ordered MgTe0.25Se0.25S0.5 (Cm, no. 8) was studied in revPBE, where its enthalpy of formation equals -1.21 eV per atom.
Within r2SCAN meta-GGA, ReCrO4 (C2/m, no. 12) is found to have a computed Eg sampled on the k-grid (possibly larger than the full-zone gap, set to 0 when less than 0.1 eV) of 0.00 eV.
Within DFT (PBE), InSc3O6 (Cm, no. 8) is found to have a crystallographic density Dx of 4.550 g/cm³, an avg. NN distance rNN of 2.055 Å, an a-axis lattice constant of 12.00 Å, a b lattice parameter of 3.206 Å, a c lattice constant of 6.843 Å and an interaxial angle β in the conventional cell of 106.6 degrees.
A sheet of MoS2 (on the lattice of TaS2) was studied in DFT (PBE), where its computed band gap equals 0.00 eV.
PtCoSi (F-43m, no. 216) was studied in PET-OMat-S (machine-learned potential), where its lowest optical phonon frequency at Γ (imaginary shown as negative) equals 214.2 cm^-1.
GeSi6C7 (R3m, no. 160) (+1% axial strain along [11-20] at fixed cross-section) was studied in HSE06+D3(BJ), where its computed band gap equals 2.52 eV.
Cd3Be3S5Se (P3m1) (+2% uniaxial strain along [0001]) was studied in DFT-LDA, where its computed smallest direct gap equals 1.229 eV.
Within rev-vdW-DF2, NbWS3Se (P3m1, no. 156) (+1.5% isotropic strain within the (0001) plane) is found to have an electronic density of states near the Fermi level (within about 0.2 eV) of 0.476 states/eV per atom, a strain energy Es of 6.163 meV per atom and a mean biaxial stress (tension positive) of 3.521 GPa.
SiO2 (Pna21) (+1.5% biaxial strain in the (001) plane) was studied in DFT (PBE), where its a-axis lattice constant equals 5.210 Å, its b lattice parameter equals 7.216 Å, its c lattice constant equals 5.076 Å, its crystallographic density Dx equals 2.091 g/cm³, its avg. NN distance rNN equals 1.626 Å and its d_min(Si–first shell) equals 1.626 Å. In experiments on unstrained SiO2 (hexagonal quartz-like), the density is 2.65 g/cm³.
RbSrLaTeO6 (F-43m) (-1.6% biaxial strain in the (111) plane) was studied in PET-OMAD-S (machine-learned potential) (remark: doubtful: the cells may differ in a second way, such as a distortion that only some of them made, so their differences needn't come from the stated change), where its average volume per atom equals 16.6 A^3/atom.
Within HSE06 hybrid DFT, cadmium germanium arsenide (Fdd2, no. 43) is found to have a computed band gap of 0.50 eV. Experiment gives CdGeAs2 (I-42d) a band gap of 0.53 eV (0 K).
L12 Pd3Pt was studied in PBE+SOC (remark: doubtful), where its mean Fermi speed equals 2.345 10⁵ m/s.
ordered LiTa0.5Nb0.5O3 (R-3, no. 148) (+1.2% isotropic strain within the (0001) plane) was studied in DFT (PBEsol), where its strain energy Es equals 1.947 meV per atom and its mean biaxial stress (tension positive) equals 2.857 GPa.
Within DFT (PBEsol), rock-salt TaC (Fm-3m) (+0.75% biaxial strain in the (110) plane) is found to have a crystallographic density Dx of 14.50 g/cm³, an avg. NN distance rNN of 2.223 Å, a d_min(Ta–first shell) of 2.223 Å, a longest Ta bond length in the first coordination shell of 2.237 Å and a relative change in the (110) interplanar spacing of -0.524 %. In experiments on unstrained TaC (NaCl type, Fm-3m), the density is 14.5 g/cm³ (X-ray density).
WHf2SiO8 (P2, no. 3) was studied in CHGNet 0.3.0 (machine-learned potential), where its bulk modulus K equals 196 GPa.
m-lithium zirconate (-3% isotropic strain within the (001) plane) was studied in DFT (PBE), where its a-axis lattice constant equals 5.283 Å, its b lattice parameter equals 8.804 Å, its c lattice constant equals 5.451 Å, its crystallographic density Dx equals 4.293 g/cm³, its avg. NN distance rNN equals 2.068 Å and its d_min(Li–first shell) equals 2.049 Å. In the lab, Li2ZrO3 (C2/c) shows a = 5.427, b = 9.031, c = 5.423 Å (powder X-ray diffraction, on the paper's own axes). In the lab, unstrained Li2ZrO3 (C2/c) shows a density of 4.15 g/cm³.
Within DFT (PBE), Pt6FeNi7 (P4/mmm) is found to have a magnetization M of 0.26 Bohr magnetons per atom.
Within DFT (PBE), NaLaHf2O6 (Amm2, no. 38) is found to have an average volume per atom of 13.9 A^3/atom.
ordered Ga0.25Al0.75N (P3m1, no. 156) (-0.5% isotropic strain within the (0001) plane) was studied in DFT (PBEsol), where its strain energy Es equals 0.806 meV per atom and its mean biaxial stress (tension positive) equals -2.295 GPa.
A two-dimensional structure of GeSSe (both in-plane lattice constants changed by +0.8%) was studied in DFT (PBE), where its strain energy Es equals 1.463 meV per atom and its avg. in-plane σ2D (tension > 0) equals 0.789 N/m.
ordered Mg0.5Zn0.5O (P-4m2, no. 115) (-1.5% isotropic strain within the (001) plane) was studied in r2SCAN meta-GGA, where its ε(0) equals 6.9.
NiWO4 (P2/c) (-1.2% uniaxial strain along [001]) was studied in PET-OMat-S (machine-learned potential), where its strain energy Es equals 1.118 meV per atom and its uniaxial stress σ (positive in tension) equals -2.666 GPa.
Within DFT (PBEsol), LiIrF6 (R-3) is found to have an electronic density of states near the Fermi level (within about 0.2 eV) of 0.786 states/eV per atom and a spin polarisation in the vicinity of the Fermi level of -99.96 %.
ScIrSi3 (I4mm, no. 107) was studied in DFT (PBE), where its crystallographic density Dx equals 6.481 g/cm³, its avg. NN distance rNN equals 2.455 Å, its a-axis lattice constant equals 4.093 Å, its c lattice constant equals 9.832 Å and its average Sc-site bond length (17 nearest neighbors) equals 3.181 Å.